First-principles data

Compound, Symmetry, System, Functional, Remark, Result, measured
Ba₄Cl₃I₂Sb, "Cm, monoclinic", -, r²SCAN, -, electron effective mass 0.51 m0, -
AlGaIn₂S₄, "Cm, monoclinic", +0.5% biaxial strain in the (010) plane, r2SCAN+SOC, -, computed smallest valence-to-conduction band gap at the same k-point 1.761 eV, -
Be₂CdS₅Zn₂, "R3m, rhombohedral", on the lattice of Be2CdZn2Se5, r²SCAN, -, static dielectric constant ε0 12, -
hexagonal LiO, P63/mmc, -1% uniaxial strain along [11-20], DD-RSH-CAM, -, computed band gap 7.0 eV, "unstrained LiO (P63/mmc): optical gap 3.0 eV (powder, 295 K, UV/Vis diffuse reflectance)"
Cu₅Sn, "R32, rhombohedral", -, SOGGA, -, atomic volume 13 Å³/atom, -
B₂Co₂Ta, "Fmmm, orthorhombic", -, PBEsol+DMFT, -, maximum dynamically screened moment of a d shell in the paramagnetic state 0.081 μB; maximum equal-time d-shell moment 1.421 μB; quasiparticle mass renormalization 1.213, -
Ge₅SSe₄, "C2/m, monoclinic", -, PBEsol, -, lowest zone-center optical phonon frequency (negative if imaginary) -80.18 cm-1, -
GeMg₆O₈, "Fm3̄m, cubic", "-4.5% biaxial strain in the (001) plane, other dimensions held", HSE06, -, computed band gap 6.8 eV, -
Bi₂CaO₆, "P3̄1m, trigonal", -, WC, doubtful: it includes the strain energy of another functional's geometry, enthalpy of formation -1.4 eV/atom, -
ClFeKO₆, "P312, trigonal", -, TM, -, enthalpy of formation -0.5 eV/atom, -
Ag₃In₂Ni, "P2/m, monoclinic", -, SOGGA11, -, atomic volume 19 Å³/atom, -
SrCaSSe, R3m, -, LC-ωPBE, -, computed band gap 7.9 eV, -
Ag₂GeHgSSe₃, "Cm, monoclinic", +1% biaxial strain in the (001) plane, PBEsol, -, strain energy 0.652 meV/atom; average in-plane stress (σxx + σyy)/2 (tensile > 0) 0.416 GPa, -
Co₃TiZn₂, "P4/mmm, tetragonal", -, HSE06, -, DOS near EF (about ±0.2 eV) 0.320 states/eV per atom; VRH shear modulus G 103.7 GPa; Hill-averaged Young's modulus 261.2 GPa; elastic stiffness c11 293.3 GPa; elastic stiffness c12 141.6 GPa; elastic stiffness c13 122.6 GPa, -
AsCa₂MgSb, "Cmc2₁, orthorhombic", -, rev-vdW-DF2, -, computed smallest valence-to-conduction band gap at the same k-point 0.951 eV, -
Cs₂H₄Mg, "I4/mmm, tetragonal", -1.2% biaxial strain in the (100) plane, mTASK, -, computed band gap 7.0 eV, -